Simulation summary

Q: What does r2SCAN give for W₅Mo₄Re₃C₁₂ [#123]?
A: The bulk modulus is 297 GPa.

Q: What does r2SCAN give for Hf₂ReB₂ [#127]?
A: The bulk modulus is 242 GPa.

Q: What does r2SCAN give for Ca2YTe3 [P-3m1]?
A: The bulk modulus is 47 GPa.

Q: What does r2SCAN+U give for MnWO4 [P2/c]?
A: The bulk modulus is 139 GPa.
Measurements on it find a bulk modulus of 131 GPa (single crystal, high-pressure single-crystal diffraction of Macavei and Schulz).

Task: estimate the r2SCAN result for La₃RhO₇ [#63].
Answer: bulk modulus 121 GPa

Q: What does r2SCAN give for YB6 [Pm-3m]?
A: The bulk modulus is 180 GPa.
Measurements on it find a bulk modulus of 165.9 GPa (cubic CaB6-type, 300 K, synchrotron X-ray diffraction in diamond anvil cell).

Task: estimate the r2SCAN result for Sc₆Fe₁₆Ga₇Si [#225].
Answer: bulk modulus 116 GPa

Task: estimate the r2SCAN result for half-Heusler LuNiSb [#216].
Answer: bulk modulus 106 GPa